BaGeO (R-3m), using the BaGeF cell parameters by PBEsol → calculated Eg 0.00 eV
thortveitite-type indium digermanate (C2/m) by r2SCAN+D3(BJ) → ΔHf -1.87 eV/atom
27R-carborundum, -1.5% uniaxial strain parallel to [1-100] by non-SCC DFTB (tight binding) → mean atomic volume 10.4 Å³ per atom [experiment: unstrained SiC (27-layer polytype, R3m): volume 10.34 Å³/atom (diffraction)]
Ti6IrBi (Pm-3), biaxially strained by +1.5% in the (001) plane by HISS → elastic strain energy 7.276 meV/atom, mean in-plane stress (negative in compression) 4.448 GPa
WSn3S5Se3 (Pm) by PBEsol (remark: doubtful: it includes the strain energy of another functional's geometry) → ΔHf -0.34 eV/atom
Li3HfZr2Se6 (P-31m) by SCAN+rVV10 → mean atomic volume 19.7 Å³ per atom
HfMoPt4 (Pmmm) by vdW-DF-cx → mean atomic volume 15.8 Å³ per atom
ordered YAgSe1.5S0.5 (Cm), at 2 GPa by PBEsol → mean atomic volume 23.1 Å³ per atom
SrCO3 (R3m) by MS0 → effective mass of electrons 0.85 m_e
La2LiCuSi2 (P-6m2) by r2SCAN+D4 → mean atomic volume 22.1 Å³ per atom
Nb2SiC (P63/mmc) by PET-OMAD-S (machine-learned potential) → ΔHf -0.64 eV/atom
HfTi2GeO8 (Imm2) by HSE06 → mean atomic volume 10.6 Å³ per atom
Ta2Pt (I4/mcm) by PBEsol → lowest zone-center optical phonon frequency (negative if imaginary) 75.05 cm^-1, phonon resistivity ρph perpendicular to c at T = 300 K 43.67 μΩ cm, ρc (phonon-limited, 300 K) 33.07 μΩ cm, EPC constant λ 0.437, electron MFP at 300 K 4.010 nm
LiTaIrGa (F-43m), using the LiTaIrAl cell parameters by MVS → calculated Eg 1.26 eV
In6P5N (C222) by PET-MAD-S 1.6 (machine-learned potential) → K0 73 GPa
ordered Zn0.5Hg0.5Se (Cm) by r²SCAN → theoretical density 6.780 g cm⁻³, average nearest-neighbor distance 2.512 Å, unit-cell edge length a 15.46 Å, lattice constant b 4.159 Å, c-axis lattice parameter 7.269 Å, β (conventional cell) 117.4 °
ordered MgS0.6Te0.4 (Imm2) by PET-MAD-S 1.6 (machine-learned potential) → θD from elastic constants 278.5 K
ZrWSn2S8 (C2/m) by r²SCAN → theoretical density 4.519 g cm⁻³, average nearest-neighbor distance 2.482 Å, unit-cell edge length a 12.67 Å, lattice constant b 7.444 Å, c-axis lattice parameter 7.152 Å, β (conventional cell) 123.1 °
ordered GaSe0.75S0.25 (P63mc), biaxially strained by +2.4% in the (0001) plane by SevenNet-0+D3(BJ) (machine-learned potential) → mean atomic volume 24.9 Å³ per atom
ZnSc2Au (Fm-3m) by r2SCAN-L → ΔHf -0.57 eV/atom
Pb2ZnO2Cl2 (C2/m) by BEEF-vdW (remark: without LO-TO splitting) → highest Γ-point phonon frequency 563 cm^-1
NiSnF6 (R-3), -3% uniaxial strain along [0001], other dimensions held by PBEsol → lowest zone-center optical phonon frequency (negative if imaginary) 138.2 cm^-1
MgBeSe2 (Cm) by HSE06 → ΔHf -1.12 eV/atom
AgHg2GaSe3S (Cm) by PET-OMAD-S (machine-learned potential) → K0 54 GPa